[PBEsol+D3(BJ)] InGaN2 [R3m], neutral In interstitial, 28-atom cell, from the pure elements (remark: doubtful: it includes the strain energy of another functional's geometry): formation enthalpy = 4.7 eV
[rev-vdW-DF2] InGaSSe [P63mc, #186]: mean atomic volume = 26 Å^3/atom
[rev-vdW-DF2] PbGeCTe [P3m1, #156], free-standing 2D crystal, 2-layer: cleavage energy E_cl = 0.5 J/m²
[PBEsol] Ge [P63/mmc] (remark: doubtful: the k-mesh, or the interpolation on it, may be too coarse): length of lattice vector a = 2.977 Å, c lattice constant = 9.622 Å
[r²SCAN+D3(BJ)-ATM+SOC] SbNbS4 [P2/m, #10], free-standing 2D crystal, thickness 1 layer: average DOS within approximately ±0.2 eV of the Fermi level = 0.181 states/eV per atom
[r2SCAN] purple plague (gold dialuminide), (110) slab, 10.7 Å thick layer (remark: doubtful: it includes the strain energy of another functional's geometry): surface energy σ = 1.3 J/m²
[PBE+D3] Bi2SSeTe [R3m, #160], free-standing 2D crystal, thickness 1 layer (remark: doubtful): ionisation energy = 5.9 eV
[PBEsol] fluorite-type PtGa2 [Fm-3m]: mean atomic volume = 17 Å^3/atom [experiment: volume = 17.21 Å³/atom (diffraction)]
[PBE] InGaSbAs [P3m1, #156], (11-20) slab, 6.6 Å thick layer: calculated band gap = 0.8 eV
[PBEsol] magnesium monoxide, (001) slab, 6.2 Å thick layer (remark: doubtful: it includes the strain energy of another functional's geometry): surface energy σ = 1.0 J/m² [experiment: surface energy = 1.2 J/m² ((001) face, extrapolated to 0 K)]
[PET-OMat-S+D3(BJ) (machine-learned potential)] ordered MoS1.5Te0.5 [P3m1, #156], Sb_Te, sublattice concentration 1/4: energy of substitution = 0.5 eV
[PET-OMat-S (machine-learned potential)] Hf2Ni8As3P [Amm2, #38]: mean atomic volume = 13 Å^3/atom
[HSE06@PBE] SnGeSb4Te8 [Cm] (remark: doubtful: the gap is so narrow that the bands may be crossed or inverted): calculated minimum vertical band gap = 0.130 eV
[PBE] Pt2Si3 [P63/mmc, #194], (11-20) slab, 3.9 Å thick layer (remark: doubtful): average DOS within approximately ±0.2 eV of the Fermi level = 0.359 states/eV per atom
[HSE06@PBE] 2H-gallium monophosphide, (11-20) slab, 3.9 Å thick layer: electron affinity χ = 3.5 eV [experiment: GaP (F-43m): electron affinity = 3.7 eV]
[rVV10] ordered Si0.5Ge0.5 [Pmm2, #25], (010) slab, H-terminated 13.9 Å slab: ionisation energy = 4.6 eV
[PBEsol] B1 magnesium telluride: calculated minimum vertical band gap = 2.248 eV [experiment: MgTe (zincblende, F-43m): band gap = 3.4 eV (direct, low temperature)]
[rSCAN] LaIrSi3 [I4mm]: average DOS within approximately ±0.4 eV of the Fermi level = 0.286 states/eV per atom
[HSE06@PBE] ZnSiPAs [Cc], (010) surface, 7.7 Å film: calculated minimum vertical band gap = 1.560 eV
[r2SCAN] WMoGe2Si2 [Cmmm, #65], neutral V_W, 36-atom supercell, referenced to the pure elements: formation enthalpy = 2.4 eV
[EAM (force field)] ordered W0.5Mo0.5 [Pmm2, #25], (010) slab, 15.6 Å thick layer: surface energy σ = 2.4 J/m²
[PBE+D3(BJ)] ordered Sn0.75Ge0.25O2 [Cmmm, #65], neutral V_O (site 3 of 3), simulation box of 24 atoms: calculated largest energy gap near the Fermi level = 1.221 eV, calculated occupied-unoccupied gap = 1.221 eV
[PBEsol] Pb3ZrTi2O9 [Pm, #6]: formation enthalpy = -2.4 eV atom⁻¹
[LDA] antifluorite dipotassium hexachloroplatinate, (111) slab, 11.5 Å thick layer: surface energy σ = 0.2 J/m²